{"compound": "BaGa5 intermetallic", "space_group": "No. 191", "method": "GGA-PBE", "electronic density of states near the Fermi level (within about 0.2 eV) [states/eV per atom]": 0.497}
{"compound": "lanthanum scandium oxide La3ScO6", "space_group": "No. 156", "method": "MACE-MPA-0 (machine-learned potential)", "E_f [eV/atom]": -3.52}
{"compound": "lanthanum lutetium aluminum oxide LaLuAl2O6", "space_group": "No. 164", "method": "MACE-MPA-0 (machine-learned potential)", "G_Hill [GPa]": 60.20, "Hill-averaged Young's modulus [GPa]": 159.4, "elastic stiffness c11 [GPa]": 182.2, "elastic stiffness c12 [GPa]": 113.5, "elastic stiffness c13 [GPa]": 136.3, "elastic stiffness c33 [GPa]": 257.2}
{"compound": "NaCl-type ScSe", "method": "PET-MAD-S 1.6 (machine-learned potential)", "remark": "doubtful: it includes the strain energy of another functional's geometry", "relative energy vs. the P-3m1 polymorph [meV atom⁻¹]": -143.6}
{"compound": "Sb", "space_group": "No. 221", "method": "GGA-PBE", "atomic volume [A^3/atom]": 29.9, "measured": "volume 31.55 Å³/atom (diffraction)"}
{"compound": "anatase-type ZrO2", "system": "+2% (001) biaxial strain", "method": "BLYP", "static k value": 20.5, "measured": "ZrO2 (phase not stated): static permittivity 25 (gate dielectric)"}
{"compound": "KBiZr2O6", "space_group": "Pmm2", "system": "+2.4% uniaxial strain along [010]", "method": "GGA-PBE", "calculated band gap [eV]": 3.18}
{"compound": "lanthanum yttrium scandium oxide LaYSc2O6", "space_group": "No. 123", "method": "GGA-PBEsol", "calculated direct band gap [eV]": 2.503}